Calculated properties

Compound  Symmetry  Case  Method  Computed direct gap Eg,dir [eV]  measured
Mg3Zn5S8  Pm  -1% biaxial strain in the (100) plane  r2SCAN  2.989  -
BiCl3  C2/m  on the lattice of BiBr3  r2SCAN  3.612  -
HfSnO4  I41/a  at 12 GPa  LDA  3.442  -
ordered Ga0.75Al0.25N  P3m1  biaxial ε∥ = +1%, (0001) plane  GW (G0W0 from PBEsol)  3.697  Ga0.75Al0.25N (alloy, P63mc): band gap = 3.95 eV (film, 106 nm, 300 K, spectroscopic ellipsometry)